Formula & Symmetry & Case & Functional & Remark & Result & observed \\
\hline
yttrium silver carbide (Y$_2$AgC) & R$\bar{3}$m & - & mBEEF & - & DOS within ~0.2 eV of E$_F$ 0.860 states/eV per atom; average v$_F$ 3.170 10⁵ m/s & - \\
lithium aluminum gallium oxide (Li$_3$AlGa$_2$O$_6$) & P$\bar{3}$1m & - & DFT-PBEsol & - & effective mass of electrons 0.45 m_0 & - \\
Sc-Cu-Sn compound ScCuSn & P6$_3$mc & - & DFT-r2SCAN & doubtful & electrical resistivity at 300 K 21.6 uOhm cm & - \\
ScSnSbTe$_4$ & R3m & uniaxial [0001] strain of +2% & DFT-HSE06 & - & calculated E$_g$ (direct) 0.744 eV & - \\
vanadium selenide (V$_2$Se$_5$) & P2$_1$/m & - & PBEsol+SOC & - & DOS within ~0.4 eV of E$_F$ 0.526 states/eV per atom; largest local spin magnetic moment μ$_{spin}$ 1.176 μB; maximum on-site orbital magnetic moment (absolute value) 0.031 μB & - \\
D022 VNi$_3$ & - & (001) in-plane biaxial strain of -0.75% & DFT-r2SCAN & without LO-TO splitting & ω$_{max}$(Γ) 287 cm⁻¹ & - \\
magnesium lead tin sulfide (Mg$_2$Pb$_2$SnS$_5$) & R3m & - & r2SCANh & - & volume 22.5 Å^3/atom & - \\
hexagonal perovskite barium nickelate & - & - & DFT-r2SCAN & - & volume 13.2 Å^3/atom & volume 13.20 Å³/atom (diffraction) \\
calcium hafnium oxide (CaHfO$_3$) & R3c & - & DFT-HSE06 & - & lowest zone-center optical phonon frequency (negative if imaginary) 160.0 cm⁻¹ & - \\
lead tin zinc telluride (Pb$_2$SnZnTe$_4$) & Pm & - & DFT-PBEsol & - & volume 36.1 Å^3/atom & - \\
barium thallium oxide (Ba$_2$Tl$_2$O$_5$) & Ima2 & - & vdW-DF2 & doubtful: it includes the strain energy of another functional's geometry & formation energy -1.79 eV per atom & - \\
ordered Mg$_{0.4}$Cd$_{0.6}$Se & I$\bar{4}$m2 & - & DFT-HSE06 & - & calculated E$_g$ 2.23 eV & - \\